When NbPt2 (Immm) (+1.6% biaxial strain in the (001) plane) is calculated with PET-MAD-S 1.6 (machine-learned potential) (remark: without LO-TO splitting), the highest zone-center phonon is 176 cm-1.
We ran r2SCAN+rVV10 on nickel boride (Ni2B) (C2/m) and found that its density of states within about 0.2 eV of the Fermi level is 0.442 states/eV per atom.
When gold tin antimonide (Au6SnSb) (Fm-3m) is calculated with PET-OMat-S (machine-learned potential), the bulk modulus is 95 GPa.
When Hf3S2Se2Te2 (C2/m) is calculated with rev-vdW-DF2, the formation energy is -1.3 eV/atom.
When barium magnesium cadmium oxide (Ba3Mg2CdO6) (C2) is calculated with CAM-B3LYP, the volume is 18 Å³/atom.
When the Ta-Nb-W compound TaNbW2 (Imm2) is calculated with HSE06, the density of states within about 0.2 eV of the Fermi level is 0.602 states/eV per atom and the mean Fermi velocity is 6.182 10⁵ m/s.
When the Sc-Co-Pt-Ag compound Sc2Co3PtAg2 (Fmmm) is calculated with PBEsol, the Poisson's ratio (Hill average) is 0.296, the longitudinal speed of sound in a polycrystal is 5.104 km/s, the transverse speed of sound in a polycrystal is 2.745 km/s and the elastic Debye temperature is 375.0 K.
We ran rVV10 on ScClI2 (C2/m) and found that its volume is 35 Å³/atom.
When inverse Heusler CoMn2Si is calculated with HSE06 (remark: doubtful), the formation energy is -0.1 eV/atom.
When RbLaS2 (P-3m1) is calculated with r2SCAN, the density is 3.836 g/cm³, the mean distance to the nearest neighbour is 3.048 Å, the lattice constant a is 4.270 Å, the lattice constant c is 7.910 Å and the mean distance from the La site to its 6 nearest neighbours is 2.919 Å.
We ran r2SCAN on wurtzite CdSe (P63mc) (-1.5% uniaxial strain along [11-20]) (remark: doubtful) and found that its mean electronic relative permittivity is 6.401, its mean lattice thermal conductivity at 300 K is 7.690 W/(m K), its lattice thermal conductivity across the c axis at 300 K is 7.499 W/(m K), its lattice thermal conductivity along the c axis at 300 K is 8.071 W/(m K), its mean lattice thermal conductivity at 300 K with a single isotope of each element is 7.886 W/(m K) and its long-wavelength refractive index (mean over directions) is 2.530. In experiments on unstrained CdSe (P63mc), the refractive index is 2.45. In experiments on unstrained CdSe (hexagonal, point group 6mm, P63mc), the thermal conductivity is 6.2 W/(m K) (single crystal, in the basal plane, 293 K) and the thermal conductivity is 6.9 W/(m K) (single crystal, along c, 293 K). In experiments on unstrained CdSe (wurtzite, P63mc), the electronic permittivity is 5.98 (averaged) and the thermal conductivity is 6.2 W/(m K) (single crystal).
We ran PBEsol on CaPtCu2 (R3m) and found that its bulk modulus is 67 GPa.
When the Ca-Ni compound Ca2Ni (I4/mcm) is calculated with HSE06, the computed band gap is 0.0 eV.
We ran LDA on the Y-Sc-Pd-Zn compound YScPdZn (Amm2) and found that its density of states within about 0.2 eV of the Fermi level is 0.912 states/eV per atom and its mean Fermi velocity is 2.859 10⁵ m/s.
We ran HLE17 on CdSrSbH (P3m1) and found that its hole mass (harmonic mean over directions) is 0.230 m_e.
When the Hf-Ti-Pt compound Hf2TiPt9 (P-3m1) (-0.75% biaxial strain in the (0001) plane) is calculated with r2SCAN, the density of states within about 0.4 eV of the Fermi level is 0.420 states/eV per atom, the energy relative to the unstrained cell is 2.784 meV/atom and the mean in-plane stress, positive in tension is -3.826 GPa.
We ran r2SCAN on Rh2CdIn3 (Fmmm) (remark: without LO-TO splitting) and found that its highest zone-center phonon is 233 cm-1.
When indium mercury fluoride (InHgF3) (Pm-3m) is calculated with PBEsol, the Poisson's ratio (Hill average) is 0.435.
When hexagonal diamond Si (P63/mmc) (-1% biaxial strain in the (11-20) plane) is calculated with CAM-B3LYP, the volume is 20 Å³/atom. Experiment gives unstrained Si (Fd-3m) a volume of 20.02 Å³/atom (diffraction).
We ran HSE06 on Mg2PbS2Se (Cmc21) and found that its volume is 27 Å³/atom.
When barium selenide (BaSe3) (Cmcm) is calculated with PBE0, the computed smallest direct gap is 1.754 eV. In experiments on BaSe3 (P-421m), the smallest direct gap is 1.7 eV (powder, optical absorption edge).
We ran LDA on cadmium indium sulfide (CdIn2S4) (I-4) and found that its volume is 24 Å³/atom. Experimentally, CdIn2S4 (Fd-3m) has a volume of 22.48 Å³/atom (diffraction).
We ran PBEsol on lanthanum gallium iron oxide (La2GaFeO6) (R-3) (remark: not the ground state; doubtful) and found that its electron effective mass is 3.15 m_e.
When the In-Au-Ni-Sn compound InAuNiSn (P3m1) is calculated with PBEsol+DMFT, the largest lasting moment of a d shell in the paramagnet is 0.055 μB, the largest instantaneous moment of a d shell is 0.959 μB and the mass enhancement of the quasiparticles is 1.128.
We ran BEEF-vdW on B2 LaMg and found that its computed band gap is 0.0 eV. As measured, LaMg (Pm-3m) has a band gap of 0 eV (a metal, no gap).
When the Nb-Pb compound Nb5Pb3 (Cmmm) is calculated with PBEsol, the volume is 20 Å³/atom.
When epsilon1-Cu3Ge (Pmmn) is calculated with HSE06, the volume is 13 Å³/atom.
We ran PBEsol on the Ta-Au compound Ta4Au (I4/m) (+2% biaxial strain in the (110) plane) (remark: without LO-TO splitting) and found that its highest zone-center phonon is 181 cm-1.
We ran rSCAN on Pb2Mg2STe2Se (Amm2) and found that its formation energy is -0.8 eV/atom.
When the Pd-Tl compound Pd2Tl3 (P-3m1) is calculated with HSE06, the volume is 22 Å³/atom.
When silver gallium selenide (AgGaSe2) (P-4m2) is calculated with r2SCAN, the lowest optical phonon at the zone centre (negative if imaginary) is 36.61 cm⁻¹.
We ran r2SCAN on the Mo-Pd-Ir compound Mo2Pd5Ir (Amm2) (+3.38% shear strain between [100] and [001]) and found that its lowest optical phonon at the zone centre (negative if imaginary) is 69.34 cm⁻¹.